We ran LDA on Sb_Sn in alpha-tin monoxide (doped with 25% antimony and biaxially strained by +0.5% in the (001) plane) and found that its density of states within about 0.4 eV of the Fermi level is 0.219 states/eV per atom.
When a (001) slab of beta-manganese monoboride (6.1 Å thick) is calculated with PBEsol, the mean distance to the nearest neighbour is 1.913 Å, the distance between the film's outermost nuclei is 4.917 Å and the shortest distance between two atoms is 1.705 Å.
When AlBiO3 [R-3] is calculated with SevenNet-0 (machine-learned potential), the volume is 15.2 Å³ per atom.
In the lab, C2Na2Pt (P-3m1) shows a = 4.503, c = 5.205 Å (powder). We ran r2SCAN on C2Na2Pt [#164] and found that its lattice constant a is 4.487 Å and its lattice constant c is 5.185 Å.
We ran PBE+D3(BJ) on a sheet of SnMoS4 [C2/m] (2 layers) and found that its cleavage energy is 0.44 J/m².
When a (11-20) slab of lanthanum yttrium oxide [#156] (3.8 Å thick) is calculated with PBEsol, the mean distance to the nearest neighbour is 2.160 Å, the distance between the film's outermost nuclei is 2.421 Å and the shortest distance between two atoms is 2.121 Å.
When Co_Ga (site 2 of 2) in defect chalcopyrite zinc thiogallate [#82] (substituted fraction x = 1/10) is calculated with PBEsol, the largest spin moment on one atom is 2.285 μB.
We ran PBEsol on Sb_In^0 (next to 3 P and 1 Sb) in In2PSb [#156] (36 atoms per supercell) and found that its mean outward shift of the defect site's first shell of neighbours is 0.102 Å and its largest shift of a host atom is 0.181 Å.
When BaPt2Sb6Sr [#38] is calculated with PBE, the volume is 28.2 Å³ per atom.
When CdZn3O4 [Amm2] is calculated with PBEsol, the energy of formation is -1.32 eV per atom.
We ran PBE+D3(BJ) on I2MgO6 [#143] and found that its volume is 14.1 Å³ per atom.
We ran PBE+D3(BJ) on a sheet of InGaTe2 [P63mc] (1 layer) and found that its mean distance to the nearest neighbour is 2.691 Å, its height between the outermost atoms is 5.328 Å and its lattice constant a is 4.177 Å.
When a (10-10) slab of wurtzite magnesium telluride (16.0 Å thick) is calculated with WC (remark: doubtful: it includes the strain energy of another functional's geometry), the surface energy is 0.32 J/m².
We ran SevenNet-0 (machine-learned potential) on CoRh2Al3 [P-3m1] and found that its bulk modulus is 182 GPa.
When the (110) surface of HgTe [F-43m] (13.8 Å film) is calculated with r2SCAN, the surface energy is 0.15 J/m².
When v_Ga^0 in AlGaMgO4 [#74] (28 atoms per supercell) is calculated with HSE06, the calculated widest gap near the Fermi level is 3.433 eV, the calculated gap between filled and empty levels is 0.000 eV, the net spin moment of the cell is 3 μB and the largest spin moment on one atom is 0.428 μB.